{"compound": "CsZn2AlS4", "space_group": "Ima2", "method": "r2SCAN+rVV10", "volume [Å³ per atom]": 27.8}
{"compound": "Ta2CSe2", "space_group": "P-3m1", "method": "r2SCAN+rVV10", "volume [Å³ per atom]": 17.3}
{"compound": "Hf4Ga2C3", "space_group": "P-3m1", "method": "r2SCAN meta-GGA", "volume [Å³ per atom]": 15.0}
{"compound": "FeIBr", "space_group": "P2221", "method": "r2SCAN+rVV10", "volume [Å³ per atom]": 32.8}
{"compound": "Li2PbF6", "space_group": "P-31m", "method": "r2SCAN+rVV10", "volume [Å³ per atom]": 11.1}
{"compound": "TiNbN2", "space_group": "R-3m", "method": "r2SCAN meta-GGA", "volume [Å³ per atom]": 10.1}
{"compound": "LaBi2SbO6", "space_group": "P21", "method": "r2SCAN meta-GGA", "volume [Å³ per atom]": 18.2}
{"compound": "LiCaBi", "space_group": "Pnma", "method": "r2SCAN meta-GGA", "volume [Å³ per atom]": 26.0}
{"compound": "LaHfTa5Mo3", "space_group": "P4/nmm", "method": "r2SCAN meta-GGA", "volume [Å³ per atom]": 19.3}
{"compound": "ScTi10As12", "space_group": "P31m", "method": "r2SCAN meta-GGA", "volume [Å³ per atom]": 18.2}
{"compound": "MgIrGa", "space_group": "Pnma", "method": "GGA-PBEsol", "volume [Å³ per atom]": 16.3}
{"compound": "TiCoNi2", "space_group": "P4/mmm", "method": "r2SCAN meta-GGA", "volume [Å³ per atom]": 11.4}
{"compound": "alpha-Ta5Si3", "method": "r2SCAN meta-GGA", "volume [Å³ per atom]": 15.8, "observed": "volume 15.76 Å³/atom (diffraction)"}
{"compound": "KYZnTe3", "space_group": "Cmcm", "method": "r2SCAN+rVV10", "volume [Å³ per atom]": 32.4}
{"compound": "ThCr2Si2-type SrPd2Sb2", "method": "r2SCAN+rVV10", "volume [Å³ per atom]": 23.4}
{"compound": "BaCu", "space_group": "R-3m", "method": "r2SCAN+rVV10", "volume [Å³ per atom]": 34.9}
{"compound": "SrSn", "space_group": "Cmcm", "method": "GGA-PBE", "volume [Å³ per atom]": 35.3, "observed": "volume 34.25 Å³/atom (diffraction)"}
{"compound": "PuNi3-type GdCo3", "method": "r2SCAN meta-GGA", "volume [Å³ per atom]": 14.9}
{"compound": "NaTl2PO4", "space_group": "P21/m", "method": "r2SCAN meta-GGA", "volume [Å³ per atom]": 16.3}
{"compound": "Bi2MoO6", "space_group": "I-42m", "method": "r2SCAN+U", "volume [Å³ per atom]": 15.6, "observed": "Bi2MoO6 (Pca21): volume 13.64 Å³/atom (diffraction)"}
{"compound": "AcPt2Pb2", "space_group": "I4/mmm", "method": "GGA-PBE", "volume [Å³ per atom]": 26.0}
{"compound": "NaBa3SbO6", "space_group": "R-3c", "method": "DFT-LDA", "volume [Å³ per atom]": 15.7}
{"compound": "EuNi2Sb2", "space_group": "I4/mmm", "method": "r2SCAN meta-GGA", "volume [Å³ per atom]": 20.5}
{"compound": "YTa5Ru4", "space_group": "P4/mmm", "method": "GGA-PBEsol", "volume [Å³ per atom]": 16.8}